First-principles data

r²SCAN gives Rb5AgO2Te (P4/mmm) a volume of 34.2 Å3/atom. r²SCAN predicts that La4Ir3Cu (Pmm2) has an a-axis lattice constant of 4.015 angstrom, a lattice constant b of 4.361 angstrom, a cell parameter along the c axis of 11.06 angstrom, a crystallographic density D_x of 10.25 g/cm^3 and a mean distance to the closest neighbouring atom of 2.874 angstrom. PBEsol gives MgHg2ZnTe4 (Pmm2) (uniaxial [001] strain of -2%) a direction-averaged hole mass m_h (harmonic mean) of 0.089 m_0, a ΔE vs. the undeformed cell of 1.002 meV/atom and a uniaxial stress σ (positive in tension) of -0.476 GPa. PBEsol predicts that Ge3SnSe2Te2 (P4/mmm) has an E_form of -0.14 eV/atom. In the lab, unstrained TiNi2Ga (Fm-3m) shows a volume of 12.71 Å³/atom (diffraction). MS1 gives TiNi2Ga (P4/mmm) ((001) biaxial strain, ε = -0.8%) a volume of 12.6 Å3/atom. Experiment gives Mg0.2Zn0.8O (wurtzite, P63mc) a band gap of 3.58 eV (film, 300 K, UV-Vis transmittance and reflectance). HSE06 gives MgZn4O5 (Immm) a computed band gap E_g of 3.08 eV. r²SCAN predicts that HgGaF5 (Immm) has an electron band mass of 0.44 m_0. PBEsol gives PbZn4Te5 (R-3m) a volume of 24.5 Å3/atom. r2SCAN+rVV10 gives LiFeI4 (P2/m) (antiferromagnetic order between adjacent (010) planes) a computed band gap E_g of 0.52 eV. mBEEF predicts that η-AuSn4 (Ccce) (uniaxial [010] strain of +3%) has an electronic density of states near the Fermi level (within about 0.2 eV) of 0.432 states/eV per atom. HSE06 gives BeCdSnPbP4 (I-4) a volume of 23.0 Å3/atom. AM05 predicts that MgY2Ag (Fm-3m) has an electronic density of states near the Fermi level (within about 0.2 eV) of 1.246 states/eV per atom and a mean Fermi velocity ⟨v_F⟩ of 2.489 10⁵ m/s. r²SCAN gives Ag2Fe3Ge (R-3m) (remark: not the ground state) an electronic density of states near the Fermi level (within about 0.2 eV) of 0.644 states/eV per atom, an electron spin polarization in an energy window around E_F of -64.85 % and a highest spin moment of any atom of 2.667 μB. HSE06 gives Cr4SbP7 (P1) (at 10 GPa) a computed band gap E_g of 0.00 eV. PBEsol gives GeBi2S4 (I-4m2) an E_form of -0.26 eV/atom. r²SCAN predicts that Sc4S3 (Cmmm) (-3% biaxial strain in the (001) plane) has a volume of 18.5 Å3/atom.